Within HSE06, Sr2MgTeO6 (#12) is found to have a calculated Eg (direct) of 4.672 eV.

Sr3Sc2O6 (#139) ((001) plane strained biaxially by -1.2%) was studied in PBEsol, where its calculated Eg (direct) equals 2.534 eV.

Cs2PdH4 (#136) (under uniaxial strain of +1.2% in the [001] direction) was studied in LDA, where its calculated Eg (direct) equals 2.916 eV.

Within optB88-vdW, NaAg4Br5 (#139) ((001) plane strained biaxially by -1.6%) is found to have a calculated Eg (direct) of 2.239 eV.

Within HSE06, antiperovskite Rb3AuO is found to have a calculated Eg (direct) of 1.144 eV.

Within r²SCANh+SOC, LaLi5F8 (I-4m2) is found to have a calculated Eg (direct) of 9.329 eV.

Within sX-LDA, ordered SnS1.75Se0.25 (#160) (at 3 GPa) is found to have a calculated Eg (direct) of 1.331 eV.

BeZnGe2As4 (I-4) was studied in MN12-SX, where its calculated Eg (direct) equals 1.226 eV.

Within DD-PBE0, ZnInAsSe (#160) is found to have a calculated Eg (direct) of 0.730 eV.

When AlP (F-43m) at ambient pressure is measured, the smallest direct gap is 3.62 eV. 2H-AlP (at 1 GPa) was studied in PBEsol+D3(BJ), where its calculated Eg (direct) equals 2.429 eV.

Within LDA, ordered Cd0.2Zn0.8Se0.8Te0.2 (#8) is found to have a calculated Eg (direct) of 0.784 eV.

NaCuC2 (#123) was studied in r²SCAN, where its calculated Eg (direct) equals 1.169 eV.

Experimentally, unstrained BaTiO3 (tetragonal, P4mm) has a smallest direct gap of 3.13 eV (single crystal, 298 K, from k^2 extrapolation, optical absorption edge). Within B3PW91, orthorhombic BaTiO3 ([100], [001] shear strain component = +3.38%) is found to have a calculated Eg (direct) of 4.598 eV.

Within vdW-DF-cx, ordered Mg0.5Cd0.25Zn0.25O (#47) is found to have a calculated Eg (direct) of 1.005 eV.

In the lab, MgZn2O3 (alloy, P63mc) shows a band gap of 3.99 eV (film, optical transmission). Within LDA, MgZn2O3 (#139) ((001) plane strained biaxially by +2.25%) is found to have a calculated Eg (direct) of 2.547 eV.

Within DD-PBE0, Mg2CdTeO6 (#146) is found to have a calculated Eg (direct) of 4.888 eV.

Measurements on unstrained MgO (magnesia, Fm-3m) find a band gap of 7.8 eV. rock-salt MgO (under uniaxial strain of +1.5% in the [111] direction) was studied in HSE06, where its calculated Eg (direct) equals 6.401 eV, its strain energy Es equals 2.409 meV atom⁻¹ and its uniaxial normal stress (compression negative) equals 5.385 GPa.

Sc2SiGeO7 (#8) ((001) plane strained biaxially by -1.5%) was studied in r²SCAN, where its calculated Eg (direct) equals 5.259 eV.

Experiment gives ZnTe (P63mc) a band gap of 2.3 eV (nanostructure, micro-photoluminescence of single nanowires at room temperature). hexagonal ZnTe (#186) was studied in LDA, where its calculated Eg (direct) equals 0.946 eV.

Within LDA, BS (#164) is found to have a calculated Eg (direct) of 3.142 eV.

Within DD-RSH-CAM, wurtzite BeS (biaxially strained by +2% in the (0001) plane, cell otherwise fixed) is found to have a calculated Eg (direct) of 6.469 eV.

KIn3Br4 (#65) was studied in HSE06, where its calculated Eg (direct) equals 2.014 eV.

Within r²SCAN, ordered Ge0.5SiSn0.5PbC2 (#1) (under uniaxial strain of +1% in the [001] direction) is found to have a calculated Eg (direct) of 0.634 eV.

ordered Mg0.25Cd0.25Zn0.5S (#38) was studied in LDA, where its calculated Eg (direct) equals 1.675 eV.